1. tetragonal Pt2RuV (No. 123): optB88-vdW total magnetic moment per atom 0.07 Bohr magnetons per atom
2. tetragonal C4Hf2TaW (No. 139): rMS-RPBEl calculated VBM–CBM gap 0.00 eV
3. tetragonal Fe4Sn3 (No. 139): PBEsol+SOC total magnetic moment per atom 1.38 Bohr magnetons per atom
4. kesterite-type Cu2Se4SnZn, uniaxial strain ε = -3% along [001]: DFT (r2SCAN) (remark: doubtful: the gap is so narrow that the bands may be crossed or inverted) calculated min. direct gap 0.039 eV; vs measured: unstrained Cu2Se4SnZn (tetragonal, I-4): band gap = 1.0 eV
5. Zn5SSe4 (R3m): sX-LDA calculated VBM–CBM gap 2.30 eV; vs measured: ZnS0.2Se0.8 (P63mc): band gap = 2.84 eV (nanostructure, UV-vis absorption edge)
6. monoclinic HgPb2S6Sn3 (No. 12): DFT-PBEsol (remark: without LO-TO splitting) maximum zone-center phonon frequency (no LO-TO splitting) 269 cm^-1
7. orthorhombic AsCuKNa (No. 40): B1WC calculated VBM–CBM gap 1.65 eV
8. orthorhombic As2S3 (No. 31): HSE06+D3(BJ) calculated VBM–CBM gap 2.80 eV; vs measured: As2S3 (monoclinic alpha (orpiment), P21/c): band gap = 2.7 eV (optical absorption)
9. monoclinic B2PSb (No. 12): DFT (r2SCAN) mean density of states in a window of roughly ±0.2 eV centred on E_F 0.357 states/eV per atom, avg. Fermi velocity v_F 10.77 10⁵ m/s
10. trigonal S4Te2Ti3 (No. 156): HSE06+D3(BJ) calculated VBM–CBM gap 0.00 eV
11. Ag4Sn (I4/m): DFT-PBEsol formation energy -0.03 eV/atom
12. chalcopyrite CdP2Sn, under +6.75% shear between [001] and [100]: DFT (r2SCAN) calculated min. direct gap 0.516 eV; vs measured: unstrained CdP2Sn (chalcopyrite, I-42d): band gap = 1.17 eV (298 K, direct)
13. trigonal AlBP2 (No. 156), P = 3 GPa: DFT (r2SCAN) volume change -2.591 %
14. rhombohedral Cd5Se8Sn3 (No. 166): DFT (r2SCAN) mean density of states in a window of roughly ±0.4 eV centred on E_F 0.136 states/eV per atom
15. monoclinic La6P4SSe (No. 12): DFT (r2SCAN) average volume per atom 27.7 A^3/atom
16. Ga2SSe2 (I41md): DFT (LDA) average electron effective mass 0.19 mₑ